DFT results

compound & space group & system & theory & remark & result & measured \\
\hline
La₄S₂TeSeH₄ & C2/m & (001)-plane biaxial strain: +2.4% & r2SCAN meta-GGA & - & length of lattice vector a 18.03 Å; unit-cell edge length b 4.220 Å; c-axis length 7.103 Å; density ρ 5.610 g/cm3; average distance from each atom to its closest neighbor 2.616 Å; min. La–1NN distance 2.346 Å & - \\
SrScF5 & P-1 & on the lattice of SrAuF5 & GGA-PBEsol & - & calculated bandgap energy 4.17 eV & - \\
Fr₂Mn₂BrCl₅ & Amm2 & +0.8% [100] uniaxial strain & r²SCAN+rVV10 & not the ground state & atomic volume 29.5 A^3/atom & - \\
TiMo₃S₄Te₄ & P3m1 & - & r2SCAN meta-GGA & - & D(E) averaged from about 0.4 eV below to about 0.4 eV above E_F 0.321 states/eV per atom & - \\
Ba₂Sb₂Se₅ & P2₁/c & - & GGA-PBEsol & - & electron effective mass m* 0.46 m_e & - \\
YPd₂As₂ & P-3m1 & keeping the YCu₂As₂ lattice & HISS+SOC & - & D(E) averaged from about 0.2 eV below to about 0.2 eV above E_F 0.458 states/eV per atom & - \\
TiVNi₂Si₄ & P4/mmm & - & HSE06 hybrid DFT & - & magnetization M 0.15 μB/atom & - \\
CsRbLi₄As₂ & Pmm2 & - & PBEsol+D3(BJ) & - & atomic volume 23.7 A^3/atom & - \\
BaSr₂V₂O₈ & R3m & - & revTPSS & - & E_form -2.82 eV per atom & - \\
TaRuCoAl & P4mm & - & PET-OMat-S (machine-learned potential) & - & B_0 200 GPa & - \\
Lu₄O₄H₃F & Pm & - & r2SCAN meta-GGA & - & E_form -2.87 eV per atom & - \\
AlIn₃P₃As & Pm & - & r²SCAN+rVV10 & doubtful: it includes the strain energy of another functional's geometry & E_form -0.42 eV per atom & - \\
CdSnAsSb & I212121 & - & r2SCAN meta-GGA & - & E_form -0.13 eV per atom & - \\
LiAgSc₂S₄ & I-4 & - & GGA-PBEsol & - & electron effective mass m* 0.95 m_e & - \\
ZnAlPS & R3m & - & HSE06 hybrid DFT & - & calculated bandgap energy 3.02 eV & - \\
TiGeO₄ & Cmmm & - & BLYP & - & calculated bandgap energy 0.97 eV & - \\
Sn₂TiS₂Se₄ & P-3m1 & - & HLE16 & doubtful: the gap is so narrow that the bands may be crossed or inverted & calculated E_g (direct) 0.193 eV & - \\
GaAlO2 & R-3m & - & r2SCAN meta-GGA & - & length of lattice vector a 2.801 Å; c-axis length 18.18 Å; density ρ 5.189 g/cm3; average distance from each atom to its closest neighbor 1.931 Å; min. Al–1NN distance 1.891 Å; maximum distance from Al to its first-shell neighbors 1.891 Å & - \\
2H-WS₂ & P6₃/mmc & at a pressure of 1.5 GPa & DFT-LDA & - & atomic volume 16.7 A^3/atom & WS2 (P63/mmc) at ambient pressure: volume 17.68 Å³/atom (diffraction) \\
Rh₃Ag₂Sb & P-3m1 & (0001)-plane biaxial strain: -1.2% & PET-OMAD-S (machine-learned potential) & - & lowest Γ-point phonon frequency excluding acoustic modes (imaginary reported as negative) 85.78 cm-1 & - \\
HfAu₅Al₄ & P4/mmm & keeping the HfIr₅Al₄ lattice & DFT-LDA & - & D(E) averaged from about 0.2 eV below to about 0.2 eV above E_F 0.351 states/eV per atom & - \\
CaCo₂Si₂ & I4/mmm & (001)-plane biaxial strain: +1.2% & r2SCAN meta-GGA & - & lowest Γ-point phonon frequency excluding acoustic modes (imaginary reported as negative) 211.3 cm-1 & - \\
NaAlTe₂ & I-42d & keeping the AgAlTe₂ lattice & r2SCAN meta-GGA & without LO-TO splitting & ω_max(Γ) 351 cm-1 & - \\
CuAl2O4 & Fd-3m & - & r²SCAN+D3(BJ)-ATM & - & magnetization M 0.14 μB/atom & - \\